According to r2SCAN, a (010)-oriented surface of monoclinic CdSiPAs in Cc, monoclinic (4.1 Å film) has an electron affinity of 4.33 eV.
At the PBEsol level, monoclinic Ni7Pd5 in C2/m, monoclinic shows a lowest optical phonon at the zone centre (negative if imaginary) of 66.65 cm⁻¹.
According to r²SCAN+SOC, monoclinic BiSc4Te2Se in P2/m, monoclinic has a density of states within about 0.4 eV of the Fermi level of 0.578 states/eV per atom.
Experimentally, CsAuSe3 (C2/c) has a volume of 31.67 Å³/atom (diffraction). According to r2SCAN, CsAuSe3 in C2/c has a volume of 33.0 Å³/atom.